Calculated properties

[r2SCAN] barium tetrapolyphosphate [P1]: mass density = 3.90 g/cm3, decomposition energy ΔE_d (compound minus competing phases) = 35 meV atom⁻¹, E_coh = 5.69 eV per atom [experiment: Ba3P4O13 (phase not stated): density = 4.1 g/cm³ (Eu-doped)]
[PBE] Sn2Ag2Ba [I4/mmm]: formation enthalpy = -0.4 eV per atom
[a learned potential, on a structure that the potential relaxed and DFT didn't] Hg2HfF8 [Cc]: MLIP-relaxed volume (no DFT relaxation) = 12.15 Å^3/atom, MLIP formation energy (MLIP-relaxed structure, no DFT relaxation) = -2.656 eV per atom, MLP-predicted formation energy with respect to competing phases for a structure relaxed by the MLP only, without DFT = 21 meV atom⁻¹
[r2SCAN] Gd4C2H2Se [R3m] (remark: the magnetic order is undecided): magnetic moment per atom = 1.6 μB per atom
[r2SCAN] L12 PdNi3 [Pm-3m]: magnetic moment per atom = 0.7 μB per atom [experiment: Ni0.75Pd0.25 (alloy, Fm-3m): saturation moment per atom = 0.59 μB]
[r2SCAN+rVV10] HgB2S4 [P-1]: formation enthalpy = -0.4 eV per atom
[r2SCAN] gamma-trisilicon tetranitride: high-frequency dielectric constant ε_∞ (r2SCAN) = 4.90 [experiment: Si3N4 (amorphous): electronic permittivity = 4.2]
[r2SCAN+rVV10] CuLiO2 [R-3m]: mass density = 5.03 g/cm3, decomposition energy ΔE_d (compound minus competing phases) = 15 meV atom⁻¹, E_coh = 4.17 eV per atom
[r2SCAN+U] VCr2O5 [C2/c]: volume per atom = 10 Å^3/atom
[HSE06] Li2Ga2O7B2 [P2_1/m]: computed VBM–CBM gap = 5.7 eV
[r2SCAN] Ti3MgLi2O8 [R-3m]: mass density = 3.49 g/cm3, decomposition energy ΔE_d (compound minus competing phases) = 30 meV atom⁻¹, E_coh = 6.05 eV per atom
[PBEsol+DMFT at 600 K] Sr2MnO3(OH) [P21], double counting: following, kelvin: 600: share of the density of states projected onto magnetic ions at the poorer gap edge in dynamical mean-field theory (0 if there is no gap or a wide band sets it) = 56 %
[r2SCAN+U] NiSb2Si2O10 [P2_1/c]: mass density = 4.77 g/cm3
[r2SCAN] Fe4BP [Pmc21]: magnetic moment per atom = 1.4 μB per atom
[r2SCAN] caesium hexafluorobismuthate [F-43m]: formation enthalpy = -2.4 eV per atom
[r2SCAN] CrPd7Si [P4/nmm]: formation enthalpy = -0.3 eV per atom
[PBE] LuCrO3 [Pnma]: mass density = 8.44 g/cm3, decomposition energy ΔE_d (compound minus competing phases) = -1 meV atom⁻¹, E_coh = 6.28 eV per atom
[r2SCAN] Au3CaNaP2 [R-3m], no spin: volume per atom = 24 Å^3/atom
[r2SCAN] BiAlB2O6 [R-3]: mass density = 5.76 g/cm3, decomposition energy ΔE_d (compound minus competing phases) = 3 meV atom⁻¹, E_coh = 6.01 eV per atom
[r2SCAN] NiMgS4 [P2_1/c]: mass density = 3.34 g/cm3, E_coh = 3.75 eV per atom
[PBE] CaMg(TeO3)2 [P3m1]: mass density = 3.93 g/cm3, decomposition energy ΔE_d (compound minus competing phases) = 48 meV atom⁻¹, E_coh = 4.50 eV per atom
[r2SCANh] AlZnAsTe [Pmn2_1]: computed E_g^dir = 2.35 eV, decomposition energy ΔE_d (compound minus competing phases) = 36 meV atom⁻¹
[r2SCAN] Ti2CdPbO6 [P-3]: mass density = 5.98 g/cm3, E_coh = 5.56 eV per atom
[r2SCAN] ZrSiSb [P4/nmm]: magnetic moment per atom = 0.0 μB per atom